Computed values

rhombohedral Y3GaN4 (R-3m, no. 166) | r²SCAN | G_Hill 68.60 GPa | modulus of elasticity (Hill average) 182.2 GPa | elastic modulus C11 301.3 GPa | elastic modulus C12 139.4 GPa | elastic modulus C13 90.62 GPa
cubic Sr3AsSb (Pm-3m, no. 221), external pressure of 0.5 GPa | HSE06 | calculated Eg^dir 0.828 eV
trigonal Ge4SiC3 (P3m1, no. 156) | PBE (remark: doubtful) | density of states N(E) averaged over approximately EF ± 0.2 eV 0.235 states/eV per atom
monoclinic CdNiTe2 (Cm, no. 8) | PBE (remark: doubtful: it includes the strain energy of another functional's geometry) | formation energy from the elements -0.13 eV/atom
tetragonal MoCSi (I4mm, no. 107), biaxial ε∥ = +2%, (001) plane | r²SCAN | calculated electronic band gap 0.00 eV
trigonal ordered SnS1.25Se0.75 (P3m1, no. 156), (0001) in-plane biaxial strain of -4.5%, no out-of-plane cell relaxation | B3LYP | calculated Eg^dir 1.598 eV; vs experiment: unstrained SnS1.25Se0.75 (alloy, P-3m1): optical gap = 1.71 eV (300 K, piezoreflectance)
Si4GeC3 (P-43m), -3% biaxial strain in the (001) plane | PBE | mean atomic volume 12.4 Å3/atom
MoZr2N3 (P-3m1) | PBE | density ρ 7.769 g/cm³ | mean distance to the closest neighbouring atom 2.239 Å | unit-cell parameter a 3.218 Å | c-axis lattice parameter 7.639 Å | ⟨d⟩ from the Mo site to its 6 NNs 2.214 Å